rhombohedral Li2NbSbSe6 (R-3) / DFT (PBEsol) / density 5.339 g/cm³ / mean distance to the nearest neighbour 2.568 Å / lattice constant a 6.554 Å / lattice constant c 17.62 Å / mean distance from the Sb site to its 8 nearest neighbours 2.821 Å
D022 TaPd3 (I4/mmm) / MACE-MPA-0 (machine-learned potential) / formation energy -0.49 eV/atom [experimental value: formation enthalpy = -144.4 kJ/mol, or -0.3742 eV/atom (direct synthesis calorimetry at 1473 K)]
Co2MnGe (Fm-3m) / DFT (PBE) / density of states within about 0.2 eV of the Fermi level 0.329 states/eV per atom / mean Fermi velocity 5.017 10⁵ m/s / spin polarisation near the Fermi level 96.03 % / largest spin moment on one atom 3.055 μB [experimental value: ordered moment = 3.25 μB (for Mn, XMCD)]
wurtzite zinc selenide, (0001)-plane biaxial strain: +2% / DFT (PBEsol) / lattice constant a 4.054 Å / lattice constant c 6.451 Å / density 5.222 g/cm³ / mean distance to the nearest neighbour 2.449 Å / shortest distance from Zn to its first shell of neighbours 2.449 Å / longest distance from Zn to its first shell of neighbours 2.466 Å [experimental value: unstrained ZnSe (P63mc): a = 4.003, c = 6.54 Å (single crystal); unstrained ZnSe (wurtzite, P63mc): density = 5.26 g/cm³ (300 K)]